{"compound": "ordered InSe₀.₇₅S₀.₂₅", "space_group": "P3m1", "system": "(0001) in-plane biaxial strain of -1.2%", "method": "DFT-LDA", "calculated lowest direct band-gap energy E_dir [eV]": 0.360}
{"compound": "ordered Sn₀.₂₅Ge₀.₇₅O₂", "space_group": "P2", "method": "PBEsol+D3(BJ)", "calculated lowest direct band-gap energy E_dir [eV]": 1.612}
{"compound": "Sc2Ge2Te5", "space_group": "P-3m1", "system": "+2% biaxial strain in the (0001) plane", "method": "rev-vdW-DF2", "calculated lowest direct band-gap energy E_dir [eV]": 0.736}
{"compound": "chalcopyrite CuGaSe₂", "system": "(001) in-plane biaxial strain of -1.5%", "expt.": "unstrained CuGaSe2 (chalcopyrite, I-42d): band gap 1.7 eV (298 K)", "method": "HSE06 hybrid DFT", "calculated lowest direct band-gap energy E_dir [eV]": 1.202}
{"compound": "W3MoO12", "space_group": "P4mm", "system": "-0.8% biaxial strain in the (001) plane", "method": "DFT (PBE)", "calculated lowest direct band-gap energy E_dir [eV]": 0.188}
{"compound": "ordered Mg₀.₂₅Zn₀.₇₅Te", "space_group": "Amm2", "system": "(001) in-plane biaxial strain of +1.5%", "expt.": "unstrained Mg0.25Zn0.75Te (alloy, F-43m): band gap 2.4 eV (UV-vis-NIR transmittance)", "method": "HSE06 hybrid DFT", "calculated lowest direct band-gap energy E_dir [eV]": 2.036}
{"compound": "TiSiO4", "space_group": "Cmmm", "system": "-1.5% biaxial strain in the (001) plane", "method": "B3LYP", "calculated lowest direct band-gap energy E_dir [eV]": 3.040}
{"compound": "BaCaSn₂O₆ (barium calcium tin oxide)", "space_group": "P4/mmm", "method": "PW91", "calculated lowest direct band-gap energy E_dir [eV]": 1.670}
{"compound": "LuSc2AlN4", "space_group": "I4/mmm", "system": "at 6 GPa", "method": "HSE06 hybrid DFT", "calculated lowest direct band-gap energy E_dir [eV]": 1.238}
{"compound": "rhombohedral GeSe", "system": "(0001) in-plane biaxial strain of -1%", "expt.": "unstrained GeSe (Pnma): smallest direct gap 1.15 eV (single crystal, room-temperature absorption)", "method": "GW (G0W0 from PBE)", "remark": "doubtful: the step to a band edge, which was taken from another method's bands, may not hold here", "calculated lowest direct band-gap energy E_dir [eV]": 0.193}
{"compound": "InSc2AlN4", "space_group": "P-4m2", "method": "GW (G0W0 from PBE)", "calculated lowest direct band-gap energy E_dir [eV]": 2.735}
{"compound": "ordered Si₀.₆₂₅Ge₀.₃₇₅", "space_group": "P4̄3m", "system": "2 GPa", "method": "r2SCAN meta-GGA", "calculated lowest direct band-gap energy E_dir [eV]": 0.659}
{"compound": "double perovskite Ba₂ZnWO₆", "method": "GW (G0W0 from PBEsol)", "calculated lowest direct band-gap energy E_dir [eV]": 4.539}
{"compound": "KBe₂BO₃F₂", "space_group": "R32", "expt.": "optical gap 8.43 eV (UV absorption edge)", "method": "r2SCAN+D3(BJ)", "calculated lowest direct band-gap energy E_dir [eV]": 7.342}
{"compound": "InGa₂AlO₆ (indium gallium aluminum oxide)", "space_group": "Cm", "system": "(001) in-plane biaxial strain of +1.6%", "method": "PBE+D3(BJ)", "calculated lowest direct band-gap energy E_dir [eV]": 1.531}
{"compound": "ordered Ge₀.₅Si₀.₅O₂", "space_group": "Ima2", "system": "3 GPa", "method": "DFT (PBE)", "calculated lowest direct band-gap energy E_dir [eV]": 4.051}
{"compound": "KLuZr₂O₆ (potassium lutetium zirconium oxide)", "space_group": "Pmm2", "method": "SCAN", "calculated lowest direct band-gap energy E_dir [eV]": 4.413}
{"compound": "ordered ZnS₀.₅Se₀.₅", "space_group": "P3m1", "system": "(0001)-plane biaxial strain: +3%, cell clamped out of plane", "method": "HSE06@PBE", "calculated lowest direct band-gap energy E_dir [eV]": 2.203}
{"compound": "ordered InSe₀.₅S₀.₅", "system": "2D sheet", "method": "HSE06 hybrid DFT", "calculated lowest direct band-gap energy E_dir [eV]": 2.806}
{"compound": "Ga₆P₅As", "space_group": "P3m1", "system": "(0001)-plane biaxial strain: +2%, cell clamped out of plane", "method": "r2SCAN meta-GGA", "calculated lowest direct band-gap energy E_dir [eV]": 1.035}
{"compound": "GeSb₂STe₃", "system": "2D sheet", "method": "HSE03", "calculated lowest direct band-gap energy E_dir [eV]": 0.530}
{"compound": "cubic PbHfO3", "space_group": "Pm-3m", "expt.": "PbHfO3 (perovskite, Pbam): band gap 3.4 eV (optical measurement)", "method": "PW91", "calculated lowest direct band-gap energy E_dir [eV]": 2.464}
{"compound": "Sc₅InAlN₇ (scandium indium aluminum nitride)", "space_group": "Cm", "system": "(001) in-plane biaxial strain of -0.8%", "method": "r2SCAN meta-GGA", "calculated lowest direct band-gap energy E_dir [eV]": 1.455}
{"compound": "AlB₂P₃", "space_group": "Cmcm", "method": "PBE+D2", "calculated lowest direct band-gap energy E_dir [eV]": 0.820}